According to PET-OMAD-S (machine-learned potential), InWO2 [R-3m, rhombohedral] has a C11 of 151.5 GPa, a C12 of 127.0 GPa, a C13 of -23.14 GPa, a C33 of 71.47 GPa and a C44 of -17.17 GPa.
According to PET-OMAD-S (machine-learned potential), TaNbGe [P3m1, trigonal] has a volume of 17.8 Å^3/atom.
According to CHGNet 0.3.0 (machine-learned potential), rocksalt AgCl [Fm-3m, cubic] (remark: without LO-TO splitting) has a highest phonon wavenumber at q = 0 (without LO–TO splitting) of 95 cm-1. When it is measured, the highest zone-centre phonon is 119 cm⁻¹ (25 K, far-infrared reflection).
At the optB88-vdW level, SnSi7 [P-43m] shows a calculated energy gap of 0.44 eV.